First-principles data

HfZrV10 (space group C2/m), +1.6% biaxial strain in the (001) plane, other dimensions held by DFT-LDA -> D(E) averaged from about 0.4 eV below to about 0.4 eV above EF 1.688 states/eV per atom
Li2PdCu9 (space group P-3m1) by r2SCAN meta-GGA -> D(E) averaged from about 0.4 eV below to about 0.4 eV above EF 0.300 states/eV per atom, Voigt–Reuss–Hill shear modulus 44.14 GPa, E_Hill 118.6 GPa, maximum zone-centre phonon frequency ω_max of the modelled cell 427.5 cm^-1, enthalpy of mixing ΔH_mix from the Pm-3m end members PdCu3 and LiCu3 -4.194 meV per atom, Poisson's ratio from the Hill-averaged bulk and shear moduli 0.344
triclinic Ti8Al2BiSb (space group P-1, triclinic) by HISS -> D(E) averaged from about 0.4 eV below to about 0.4 eV above EF 0.561 states/eV per atom, enthalpy of mixing ΔH_mix from the C2/m end members Ti4AlSb and Ti4AlBi 1.645 meV per atom
tetragonal Zr2VC3 (space group P4/mmm, tetragonal) by r2SCAN meta-GGA -> D(E) averaged from about 0.4 eV below to about 0.4 eV above EF 0.371 states/eV per atom
orthorhombic dimolybdenum nitride (space group Pmmn, orthorhombic) by r2SCAN meta-GGA -> D(E) averaged from about 0.4 eV below to about 0.4 eV above EF 0.384 states/eV per atom
monoclinic NiAg3 (space group C2/m, monoclinic) by DFT (PBEsol) -> D(E) averaged from about 0.4 eV below to about 0.4 eV above EF 0.696 states/eV per atom, maximum zone-centre phonon frequency ω_max of the modelled cell 237.6 cm^-1, largest on-site spin moment 0.227 μ_B
orthorhombic TaMoRu2Au2 (space group Amm2, orthorhombic) by r2SCAN meta-GGA -> D(E) averaged from about 0.4 eV below to about 0.4 eV above EF 0.615 states/eV per atom, maximum zone-centre phonon frequency ω_max of the modelled cell 231.4 cm^-1
monoclinic CuPb2As3 (space group Cc, monoclinic) by vdW-DF3-opt2 -> D(E) averaged from about 0.4 eV below to about 0.4 eV above EF 0.269 states/eV per atom
paramontroseite vanadium(IV) oxide (space group Pnma, orthorhombic), +1% biaxial strain in the (001) plane by r2SCAN meta-GGA -> D(E) averaged from about 0.4 eV below to about 0.4 eV above EF 0.435 states/eV per atom, spin polarisation of the electronic states near the Fermi level 99.96 %, largest on-site spin moment 0.930 μ_B, strain energy per atom 1.216 meV per atom, average in-plane normal stress (+ tensile, − compressive) 1.923 GPa
orthorhombic W2RuPt3Ni2 (space group Fmmm, orthorhombic) by optB86b-vdW -> D(E) averaged from about 0.4 eV below to about 0.4 eV above EF 1.072 states/eV per atom
monoclinic Ge5C (space group P2_1, monoclinic), +4.5% uniaxial strain along [010], other dimensions held by MS2 -> D(E) averaged from about 0.4 eV below to about 0.4 eV above EF 0.252 states/eV per atom
orthorhombic LaSnSiSb (space group Pmmm, orthorhombic) by TM (remark: doubtful) -> D(E) averaged from about 0.4 eV below to about 0.4 eV above EF 0.571 states/eV per atom
hexagonal ordered LaZn1.5Cd0.5 (space group P-6m2, hexagonal) by r2SCAN meta-GGA -> D(E) averaged from about 0.4 eV below to about 0.4 eV above EF 0.854 states/eV per atom, maximum zone-centre phonon frequency ω_max of the modelled cell 163.6 cm^-1
L12 Fe3Ge by HSE06 hybrid DFT -> D(E) averaged from about 0.4 eV below to about 0.4 eV above EF 0.365 states/eV per atom, spin polarisation of the electronic states near the Fermi level -26.19 %, largest on-site spin moment 2.995 μ_B [observed: ordered moment 2.2 μB (for Fe, magnetization and Mossbauer spectroscopy)]
rhombohedral ordered Sr1.75Ca0.25P (space group R3m, rhombohedral) by HISS -> D(E) averaged from about 0.4 eV below to about 0.4 eV above EF 0.397 states/eV per atom
tetragonal ScZrAg4 (space group P4/mmm, tetragonal) by r2SCAN meta-GGA -> D(E) averaged from about 0.4 eV below to about 0.4 eV above EF 0.466 states/eV per atom, maximum zone-centre phonon frequency ω_max of the modelled cell 229.2 cm^-1